First-principles data

CuCrO2 (R-3m), temperature: 300, grain: 20 by HSE06 hybrid DFT (remark: without scattering by spins) => κL along the highest-κL direction (BTE, HSE06, 300 K) 93.71 W m⁻¹ K⁻¹, Tr(κL)/3 of the isotope-pure crystal at room temperature from the phonon Boltzmann equation with HSE06 85.58 W m⁻¹ K⁻¹, κL along a at room temperature (HSE06, BTE) 77.90 W m⁻¹ K⁻¹, lattice thermal conductivity κb at room temperature from HSE06 BTE calculations 77.90 W m⁻¹ K⁻¹, c-axis lattice thermal conductivity at room temperature from the Boltzmann transport equation with HSE06 93.71 W m⁻¹ K⁻¹; vs experimental value: thermal conductivity 5.5 W/(m K) (polycrystal, 300 K)
CsMn2FeO6 (C2/m) by r2SCAN+U (remark: the magnetic order is undecided) => net magnetic moment μ 0.10 μ_B/atom
Ba7Sn4Sb3O21 (R-3m), (0001) surface by r2SCAN+rVV10 => surface energy 0.63 J m-2
CuAu2TaTe4 (P4_2/n) by r2SCAN meta-GGA => calculated density 7.91 g/cm^3, E_compound − E_competing phases 138 meV atom⁻¹, energy of cohesion 3.62 eV/atom
ZrNbS4 (P-3m1) by r2SCAN+rVV10 => width of the photon-energy interval showing hyperbolic behaviour 0.01 eV, CIE 1976 a,b chroma 7, L* 69, a* -5, colour coordinate b* 5, minimum plasma frequency over polarization directions 0.30 eV
FeCo4Ni2CuB4 (Pm), (30-1) surface by r2SCAN meta-GGA => surface energy 2.67 J m-2
ZrSn2O6 (Pmn21) by DD-RSH-CAM with spin-orbit coupling => theoretical band-gap energy 4.14 eV
Cr2Rh4Ga7 (R-3m) by r2SCAN meta-GGA => maximum atomic magnetic moment μ_max 3.16 μB, saturation magnetisation μ_0M_s 0.00 T, magnitude of the spin polarization at the Fermi level 0.00 %, energy change from FM to the most stable non-FM ordering -6 meV per magnetic atom